formula  symmetry  system  method  remark  highest zone-center phonon frequency [cm-1]  lab value
monoclinic ordered MoSe1.75Te0.25  Pm  -  GFN1-xTB (tight binding)  doubtful: it relaxed to a cell whose proportions differ from the given one's by over 8%; without LO-TO splitting  293  -
cubic ZrO2  Fm-3m  -  PET-OMat-S (machine-learned potential)  without LO-TO splitting  545  ZrO2 (monoclinic, P21/c): highest zone-centre phonon = 757 cm⁻¹ (highest Raman-active mode, Raman spectroscopy)
Au4NF  P-43m  at 2.5 GPa  PET-MAD-S 1.6 (machine-learned potential)  without LO-TO splitting  685  -
wurtzite AlSb  P63mc  -2.25% uniaxial strain along [0001], other dimensions held  PET-OMat-S (machine-learned potential)  without LO-TO splitting  321  unstrained AlSb (F-43m): highest zone-centre phonon = 319 cm⁻¹ (infrared reststrahlen reflectivity)
cubic TiMoHf2  Fm-3m  -  DFT (PBE)  doubtful; without LO-TO splitting  190  -
wurtzite MgTe  P63mc  -  r2SCAN meta-GGA  without LO-TO splitting  267  -
Mo3InSe3  P63/m  -  DFT-LDA  without LO-TO splitting  303  -
cubic Mn3GaP  Pm-3m  -  DFT (PBE)  not the ground state; without LO-TO splitting  530  -
CaF2  Fm-3m  +1% biaxial strain in the (111) plane  DFT-LDA  without LO-TO splitting  336  unstrained CaF2 (fluorite, Fm-3m): highest zone-centre phonon = 323 cm⁻¹ (single crystal, 300 K, Raman spectroscopy)
PdSeS  P21/c  +1% uniaxial strain along [001], other dimensions held  rVV10  without LO-TO splitting  399  -
rhombohedral Mg2HfSiO6  R3  -  SevenNet-0 (machine-learned potential)  without LO-TO splitting  691  -
cubic ScNiBi  F-43m  lattice parameters set to ScNiSb values  DFT-LDA  without LO-TO splitting  257  -
rock-salt RbI  Fm-3m  -  DFT (PBEsol)  without LO-TO splitting  74  RbI (Fm-3m): highest zone-centre phonon = 76 cm⁻¹ (film, far-infrared transmission)
orthorhombic HfGe2SiO8  C222  -  MACE-MPA-0 (machine-learned potential)  without LO-TO splitting  839  -
TiZr3O8  C222  -  DFT (PBE)  without LO-TO splitting  788  -
L10 FeNi  P4/mmm  -3% uniaxial strain along [110], other dimensions held  DFT (PBE)  without LO-TO splitting  313  -
rhombohedral Zn2SnGeO6  R3  -  SevenNet-0 (machine-learned potential)  without LO-TO splitting  607  -
wurtzite CdSe  P63mc  +1.6% biaxial strain in the (11-20) plane, other dimensions held  PBE+D3(BJ)  without LO-TO splitting  175  -
orthorhombic ordered Ge0.5Sn0.5Se2  Imma  -  MACE-MPA-0 (machine-learned potential)  without LO-TO splitting  195  -
orthorhombic ordered Mg0.5Zn0.5O  Pmn2_1  -  DFT (PBEsol)  without LO-TO splitting  548  -
cubic MgTlH3  Pm-3m  under biaxial strain of +1% in the (110) plane  DFT (PBE)  without LO-TO splitting  1092  -
hexagonal Mg3Y2In3  P-6m2  -  PET-OMat-S (machine-learned potential)  without LO-TO splitting  245  -
trigonal MgGe2ZrO5  P3m1  under biaxial strain of +1.5% in the (0001) plane  r2SCAN+rVV10  without LO-TO splitting  695  -
cubic K3Bi  -  +1% uniaxial strain parallel to [110]  rev-vdW-DF2  without LO-TO splitting  113  -